{"formula": "GaMg", "sg": "#12", "xc": "PET-OMat-S (machine-learned potential)", "remark": "doubtful: it relaxed to a cell whose proportions differ from the given one's by over 8%", "mean atomic volume [A^3/atom]": 19.6, "measured": "GaMg (I41/a): volume 19.16 Å³/atom (diffraction)"}
{"formula": "Ge₂O₆SrZn", "sg": "#148", "xc": "rigid-ion Morse (force field)", "mean atomic volume [A^3/atom]": 13.5}
{"formula": "Ni₅Si", "sg": "#65", "case": "spins alternating (100) planes", "xc": "PBEsol", "calculated energy gap [eV]": 0.00}
{"formula": "BaPdS₂", "sg": "#63", "xc": "r2SCAN", "conduction-band effective mass [mₑ]": 0.56}
{"formula": "BaIO₆Sc", "sg": "#149", "xc": "PBEsol", "mean atomic volume [A^3/atom]": 15.6}
{"formula": "InS₂Sb", "sg": "#160", "case": "+1.5% biaxial strain in the (0001) plane", "xc": "r2SCAN+rVV10", "mean atomic volume [A^3/atom]": 25.9}
{"formula": "As₂In₅P₃", "sg": "#5", "xc": "PET-MAD-S 1.6 (machine-learned potential)", "bulk modulus [GPa]": 61}
{"formula": "LiO2I", "sg": "P42/ncm", "xc": "rev-vdW-DF2", "elastic tensor component C33 [GPa]": 66.20, "elastic tensor component C44 [GPa]": 11.61, "Poisson's ratio (Voigt–Reuss–Hill average)": 0.306}
{"formula": "C11b AlCr₂", "sg": "#139", "xc": "GW (G0W0@PBEsol)", "calculated energy gap [eV]": 0.00}
{"formula": "FePt5", "sg": "Cmmm", "case": "spins ferromagnetic", "xc": "PBEsol", "formation energy [eV per atom]": -0.14}
{"formula": "Bi₃NbO₇", "sg": "#20", "case": "+0.8% biaxial strain in the (010) plane", "xc": "PBEsol", "mean atomic volume [A^3/atom]": 14.8}
{"formula": "MoSe₆W", "sg": "#99", "xc": "r2SCAN", "mean atomic volume [A^3/atom]": 34.8}